Ba2ZnAs2 (Ibam): calculated and measured properties

Volume
- calculated, HSEsol: 29.74 Å³/atom
- calculated, r²SCANh: 30.74 Å³/atom
- calculated, PBE: 31.1 Å³/atom
- calculated, PBEsol: 29.55 Å³/atom
- calculated, HSE06: 30.77 Å³/atom
- calculated, WC: 29.81 Å³/atom
- calculated, PET-MAD-S 1.6+D3(BJ) (machine-learned potential): 29.85 Å³/atom
- calculated, r²SCAN+rVV10: 30.2 Å³/atom
- calculated, r²SCAN: 30.74 Å³/atom
- calculated, MS1: 30.97 Å³/atom
- expt.: 30.14 Å³/atom (200 K, diffraction)